the study of a defect (r2SCAN, against HSE06's band edges) predicts that the H_i defect in tetragonal Be1 Cu1 Hg1 In1 Te4 (#82) has a formation energy of the defect with the Fermi level at mid-gap, under growth conditions that favour it of 1.87 eV.

r2SCAN meta-GGA gives Sm2RhSi (Amm2) a volumetric mass density of 7.79 g cm⁻³, a formation energy with respect to competing phases of 21 meV/atom and a D(EF) of 0.57 per eV per atom.

r2SCAN meta-GGA predicts that tetragonal Fe1 Ni2 Rh1 (#123) has a volumetric mass density of 9.65 g cm⁻³, a formation energy with respect to competing phases of -2 meV/atom, a crystal binding energy relative to isolated atoms of 4.99 eV per atom and a D(EF) of 0.42 per eV per atom.

r2SCAN meta-GGA predicts that tetragonal vanadium diarsenide (#140) (no spin) has a V/N of 16 Å³/atom.

r2SCAN meta-GGA predicts that the (101) face of monoclinic Ir1 Os1 P7 Si1 (#4) has an E_vac − E_VBM of 5.4 eV.

r2SCAN+rVV10 gives the (103) surface of Ag2PbMgS4 (I-4) (remark: perhaps lowered by a distortion) a γ_surf of 0.5 J m⁻².

r2SCAN+rVV10 gives the (100) face of tetragonal F20 O4 Si1 Te4 (#82) a γ_surf of 0.1 J m⁻².

HSE06 hybrid DFT predicts that triclinic Mn13 Pb1 S13 Se1 (#1) has an E_f of -1.1 eV per atom.

HSE06 hybrid DFT gives rhombohedral ordered Na1.5Li0.5Mo3Se4 (#148) a calculated band gap Eg of 1.9 eV.

r2SCAN meta-GGA gives the (211) face of cubic Ni4 Sn1 Y1 (#216) (no spin) a γ_surf of 1.6 J m⁻².

r2SCAN meta-GGA gives hexagonal C13 Ti3 W10 (#174) a volumetric mass density of 13.03 g cm⁻³, a formation energy with respect to competing phases of 256 meV/atom, a crystal binding energy relative to isolated atoms of 7.54 eV per atom and a D(EF) of 0.46 per eV per atom.

the study of a defect (r2SCAN, against HSE06's band edges) predicts that P on S's site in SrCuZnGaS4 (P31) has a formation energy of the defect with the Fermi level at mid-gap, under growth conditions that favour it of 1.14 eV.

r2SCAN, against HSE06's band edges predicts that the H_i defect in tetragonal La1 O1 P1 Zn1 (#129) has a donor ionisation energy (EC − ED) of 0.09 eV, an acceptor ionization energy of 1.34 eV and a deepest defect level measured from the nearest band edge of 0.09 eV.

r2SCAN meta-GGA gives the (021) face of orthorhombic Ga2 Ir2 Sn1 (#60) an E_vac − EF of 4.5 eV.

r2SCAN meta-GGA gives BaPdIn2 (Cmcm) a volumetric mass density of 7.19 g cm⁻³, a formation energy with respect to competing phases of -13 meV/atom, a crystal binding energy relative to isolated atoms of 3.42 eV per atom and a D(EF) of 0.43 per eV per atom.

r2SCAN meta-GGA predicts that cubic Al1 Si1 Tc2 (#225) has a bulk modulus of 242 GPa.

r2SCAN, against HSE06's band edges gives the N_O defect in monoclinic Cu1 K1 O12 U2 V2 (#14) an acceptor ionization energy of 0.84 eV and a deepest defect level measured from the nearest band edge of 0.84 eV.

r2SCAN meta-GGA gives Pd6PtAu2Hg9 (Cmmm) a V/N of 18 Å³/atom.

r2SCAN+rVV10 gives the (100) face of orthorhombic Be5 Sb2 Te4 (#62) an E_vac − E_VBM of 4.8 eV.

HSE06 hybrid DFT gives CuAlBr4 (P-42c) a calculated Eg (direct) of 4.11 eV. When it is measured, the optical gap is 4.39 eV (powder, diffuse reflectance onset).

HSE06+D3 predicts that BiAuS2 (Pnma) has a calculated band gap Eg of 1.3 eV.

r2SCAN+rVV10 predicts that monoclinic Cd8 Cu1 Hg2 Mo1 Se4 Te8 (#8) (remark: the magnetic order is undecided) has a highest magnetic moment on any atom of 1.96 μB, a magnetic polarization J of 0.05 T and an energetic preference for ferromagnetism over the lowest-lying alternative ordering of -1 meV per magnetic atom.

B3LYP gives triclinic O10 Sc1 Sr2 Tl1 V2 (#2) a calculated band gap Eg of 4.8 eV.

r2SCAN meta-GGA predicts that the (211) face of tetragonal Na1 Pd6 Th1 (#123) has a γ_surf of 1.4 J m⁻².